When GeSi4C5 [R3m, rhombohedral] (at 1.5 GPa) is calculated with rev-vdW-DF2, the volume is 12 Å³ per atom.

When bismuth oxyselenide [I4/mmm, tetragonal] is calculated with CHGNet 0.3.0 (machine-learned potential), the volume is 19 Å³ per atom. In the lab, it shows a volume of 18.49 Å³/atom (diffraction).

We ran GGA-PBEsol on VAgK2Se4 [Fddd, orthorhombic] (-3% biaxial strain in the (001) plane) and found that its volume is 27 Å³ per atom. As measured, unstrained VAgK2Se4 (Fddd) has a volume of 28.67 Å³/atom (diffraction).

We ran GGA-PBEsol on ScLi6La [R-3m, rhombohedral] and found that its volume is 22 Å³ per atom.

We ran PBE+D4 on AlBAs2 [P-3m1] and found that its volume is 17 Å³ per atom.

We ran PET-OMAD-S (machine-learned potential) on VTa3S10 [Pm, monoclinic] (at 5 GPa) and found that its volume is 21 Å³ per atom.

We ran PET-MAD-S 1.6 (machine-learned potential) on Ga2AlP3 [P63mc] and found that its volume is 20 Å³ per atom.

We ran PBE+D3(BJ) on In2Se [I4/mmm] and found that its volume is 32 Å³ per atom.

We ran PBE+U on FeTl4F7 [F-43m, cubic] and found that its volume is 25 Å³ per atom.

When FeCo2Pd [P4mm] is calculated with PET-OMat-S (machine-learned potential), the volume is 12 Å³ per atom.

When tetragonal PbTiO3 [P4mm] (+0.8% biaxial strain in the (001) plane) is calculated with GGA-PBEsol, the volume is 13 Å³ per atom. Measurements on unstrained PbTiO3 (P4mm) find a volume of 12.63 Å³/atom (diffraction).

We ran r²SCAN+rVV10 on Os2RbO6 beta-pyrochlore and found that its volume is 14 Å³ per atom. Experiment gives Os2RbO6 (Fd-3m) a volume of 14.34 Å³/atom (2 K, diffraction).

We ran r²SCAN on GeSi3O8 [P3] (-1% biaxial strain in the (0001) plane) and found that its volume is 16 Å³ per atom.

When PbSrGeO4 [P2_12_12_1, orthorhombic] (+2.25% biaxial strain in the (010) plane) is calculated with GGA-PBE, the volume is 17 Å³ per atom.

We ran GGA-PBEsol on Mo3Hf2C5 [R-3m, rhombohedral] (+3% biaxial strain in the (0001) plane) and found that its volume is 11 Å³ per atom.

We ran GGA-PBEsol on Ge4S2SeTe [Cm, monoclinic] (+3% uniaxial strain along [001]) and found that its volume is 22 Å³ per atom.